formula & symmetry & case & experiment & functional & remark & bulk modulus [GPa] \\
\hline
trigonal Zr4Mo2C3 & P3m1 & - & - & PET-OMat-S (machine-learned potential) & - & 159 \\
hexagonal MnPtFe6 & P-6m2 & - & - & DFT (PBEsol) & doubtful & 230 \\
tetragonal Ba5AuZn4 & P4/mmm & - & - & hybrid DFT (HSE06) & - & 22 \\
orthorhombic VFeCoNi & Pmmm & - & - & DFT (r2SCAN) & doubtful & 183 \\
orthorhombic ScZr2Au3Al3 & Amm2 & - & - & PET-MAD-S 1.6 (machine-learned potential) & - & 125 \\
Ga5Al3Sb5As3 & Pm & - & - & PET-OMat-S (machine-learned potential) & - & 47 \\
rhombohedral AlZn2SbO6 & R3 & fixed ScZn2SbO6 cell & - & MACE-MPA-0 (machine-learned potential) & - & 117 \\
HgMg4S5 & I-4 & - & - & PET-OMat-S+D3(BJ) (machine-learned potential) & - & 59 \\
monoclinic Ge7C & Pm & - & - & SevenNet-0 (machine-learned potential) & doubtful: it relaxed to a cell whose proportions differ from the given one's by over 8% & 57 \\
monoclinic ordered Nb0.5Ta0.5S1.75Te0.25 & Pm & fixed Nb2Re2S7Te cell & - & rVV10 & - & 62 \\
tetragonal GaBAs2 & P-4m2 & - & - & PBEsol+D3(BJ) & - & 102 \\
trigonal ordered Cd0.5Hg0.5S0.5Se0.5 & P3m1 & - & - & Stillinger-Weber (force field) & - & 59 \\
tetragonal ordered Sn0.5Ge0.5Si2N4 & I-4 & - & - & GFN1-xTB (tight binding) & - & 163 \\
orthorhombic MgZr4N5 & Immm & - & - & PET-MAD-S 1.6 (machine-learned potential) & - & 216 \\
trigonal SrPbMgH6 & P3m1 & fixed BaSrMgH6 cell & - & DFT (r2SCAN) & - & 23 \\
rhombohedral CrO2 & R3m & - & CrO2 (P42/mnm): bulk modulus 235 GPa (powder, high-pressure X-ray diffraction) & rev-vdW-DF2 & - & 101 \\
hexagonal Ti3Co2Au3 & P-62m & - & - & EAM (force field) & - & 129 \\
rhombohedral CdTe & R-3m & - & CdTe (zincblende, F-43m): bulk modulus 42.4 GPa & PET-OMat-S+D3(BJ) (machine-learned potential) & - & 17 \\
triclinic C10H5ClF2P2OS & P-1 & - & - & rVV10 & - & 13 \\
rhombohedral Sc4SeS2 & R-3m & - & - & SevenNet-0 (machine-learned potential) & - & 58 \\
IrRh6Zn & P4/mmm & - & - & DFT (PBEsol) & - & 275 \\
trigonal ZrS2O6 & P-3m1 & fixed ZrSe2O6 cell & - & rev-vdW-DF2 & - & 24 \\
trigonal TaWS3Se & P3m1 & - & - & rVV10 & - & 56 \\
hexagonal Sc3Pd2In4 & P-6 & - & - & DFT (PBEsol) & - & 95 \\
orthorhombic W2Mo5Co & Pmmm & - & - & DFT (PBEsol) & - & 279 \\
tetragonal ordered IrGa0.2Al0.8 & P4/mmm & fixed Co5GaAl4 cell & - & DFT (r2SCAN) & - & 526 \\
Ir2AuCu21 & P2/m & - & - & PET-OMat-S (machine-learned potential) & - & 152 \\
tetragonal Ni8Al & I4/mmm & - & - & DFT (PBEsol) & - & 219 \\
rhombohedral NdMgPO & R-3m & - & - & MACE-MPA-0 (machine-learned potential) & - & 89 \\
hexagonal Sc3Ti3FeBiSb & P-62m & - & - & SevenNet-0 (machine-learned potential) & - & 70 \\
orthorhombic Au2GaSn2 & Cmc21 & - & - & DFT (PBEsol) & - & 72 \\
cubic CoCuAs & F-43m & - & - & PET-OMat-S (machine-learned potential) & - & 118 \\